DFT results

* MgSiPAs, (010) surface slab, about 8 Å thick ({110} on the underlying tetragonal axes), with Bi for the outermost As: mBEEF electron affinity 4.12 eV
* Pb3Sn2Se5, (010) film, about 9 Å thick ({100} on the underlying cubic axes): PBEsol calculated smallest direct gap 0.483 eV
* Y2ScAlN4 [No. 82], substitutional Ge on the Al site, 1 in 4: r2SCAN (remark: doubtful: the moment doesn't fit the electron count, so bands are partly filled on this k-mesh) net spin moment of the cell 0.671 μB, largest spin moment on one atom 0.030 μB
* CsLuTe2 [No. 194]: r2SCAN hole mass (harmonic mean over directions) 0.412 m_e
* CrB-type yttrium monosilicide, substitutional Ge on the Si site, 1 in 16: HSE06 (remark: doubtful: it includes the strain energy of another functional's geometry) substitution energy -0.09 eV
* Zr3Ir2NiZnAl2(010) surface [No. 38], 18.3 Å film: BEEF-vdW (remark: doubtful: it includes the strain energy of another functional's geometry) surface energy 2.21 J/m²
* PuRh3 [No. 221], neutral Pu vacancy, 32-atom cell: r2SCAN density of states within about 0.4 eV of the Fermi level 0.978 states/eV per atom, spin polarisation near the Fermi level 21.32 %, net spin moment of the cell 25.43 μB, largest spin moment on one atom 4.222 μB
* BaCaCu2Si2 [P-3m1], Sb substituting for Si, 1 in 8: AM05 (remark: doubtful) density of states within about 0.4 eV of the Fermi level 0.561 states/eV per atom
* Mg6Ga5Al(001) surface [No. 71], 19.2 Å film: PBEsol (remark: doubtful) work function 3.76 eV
* 2H-tungsten disulfide [No. 194], substitutional Si on the W site, 1 in 8: DD-RSH-CAM calculated widest gap near the Fermi level 0.806 eV [experiment: undoped WS2 (layer-type, P63/mmc): band gap = 1.35 eV]
* CsH2N [No. 1]: RS-DDH calculated widest gap near the Fermi level 4.740 eV, calculated gap between filled and empty levels 4.740 eV
* FeSO4 (ferrous sulfate) [No. 31], (100) surface plane, 5.9 Å film: r2SCAN (remark: not the ground state) electron affinity 4.15 eV
* clausthalite (lead selenide), substitutional Ta on the Pb site, 1 in 16: r2SCAN lattice constant a 6.137 Å, mean distance from the doped site to its 6 nearest neighbours 2.736 Å, change in volume per atom -1.972 %
* Y3Ni2AuIn3 [P-62m], (10-10) surface, 6.5 Å film: PBEsol work function 3.35 eV
* K2AgVS4(010) surface [No. 70], 6.4 Å film: HSE06 mean distance to the nearest neighbour 2.422 Å, distance between the film's outermost nuclei 5.083 Å, shortest distance between two atoms 2.127 Å
* MoTaAs3 [No. 12]: HSE06 density of states within about 0.4 eV of the Fermi level 0.332 states/eV per atom
* HfTa5Mo4 [P4/mmm], (110) surface, 4.5 Å film: SevenNet-l3i5 (machine-learned potential) surface energy 1.97 J/m²
* CrRh5 [P-62m], (10-10) surface, 12.0 Å film: HSE12s density of states within about 0.2 eV of the Fermi level 0.743 states/eV per atom
* BaS (barium sulfide) [No. 166], under +0.8% of biaxial strain in the (111) plane: PBEsol+D3(BJ) calculated widest gap near the Fermi level 2.035 eV, calculated gap between filled and empty levels 2.035 eV [experiment: unstrained BaS (Fm-3m): band gap = 3.78 eV]
* Rh2NiAl3(110) surface [No. 123], 6.3 Å film: PBEsol density of states within about 0.2 eV of the Fermi level 0.410 states/eV per atom
* NaRuBi2O6 [No. 146], substitutional Se on the O site (3-fold site), 1 in 18: BLYP (remark: doubtful: it includes the strain energy of another functional's geometry) substitution energy 2.84 eV
* ScCuAgAl3 [P63/mmc]: PBEsol formation energy -0.27 eV per atom
* Ca2Ir4NiP3 [P-4m2], neutral O interstitial, 30-atom cell: r2SCAN density of states within about 0.4 eV of the Fermi level 0.518 states/eV per atom
* CuGeO3 (copper germanate), neutral Ge vacancy in a sheet, 30-atom cell: PBEsol (remark: not the ground state) net spin moment of the cell 0.000 μB, largest spin moment on one atom 0.062 μB
* TiPt2Cu(110) surface [No. 123], 9.1 Å film: r2SCAN work function 4.78 eV
* HfPdZn4 [P6/mmm], neutral B interstitial, 36-atom cell, from the pure elements: PET-OMat-S (machine-learned potential) formation energy 1.20 eV
* double perovskite La2NiRuO6: PBEsol volume 12.0 Å³ per atom [experiment: volume = 12.28 Å³/atom (diffraction)]
* Mo2Al [P-3m1], (10-11) surface, 6.6 Å film: r2SCAN+SOC density of states within about 0.2 eV of the Fermi level 0.554 states/eV per atom
* HfTiN [No. 156]: HSE06 calculated band gap 0.00 eV
* HfTeSe4, substitutional S on the Se site (next to 2 Hf and 1 Te) in a sheet, 1 in 24: HISS calculated widest gap near the Fermi level 1.626 eV, calculated gap between filled and empty levels 1.626 eV
* Ca6Ag16N [No. 229], neutral Ag self-interstitial, 46-atom cell: HSE06 density of states within about 0.4 eV of the Fermi level 0.303 states/eV per atom
* Ru3PtNi2 [Pmma], (100) surface, 7.4 Å film: r2SCAN mean distance to the nearest neighbour 2.474 Å, distance between the film's outermost nuclei 5.854 Å, shortest distance between two atoms 2.398 Å